Compound; Symmetry; Case; Theory; Mean atomic volume [Å^3/atom]; expt.
TiO2; P3221; -1.2% biaxial strain in the (11-20) plane; Buckingham (force field); 21.3; unstrained TiO2 (P42/mnm): volume 10.41 Å³/atom (diffraction)
orthorhombic MoAl2B2; Imm2; -; PET-MAD-S 1.6 (machine-learned potential); 12.3; -
rhombohedral Co4GeSi3; R3; +1% biaxial strain parallel to (0001); PBEsol; 11.0; -
PtCu2; P-3m1; +1.5% biaxial strain in the (0001) plane; PBE; 13.7; -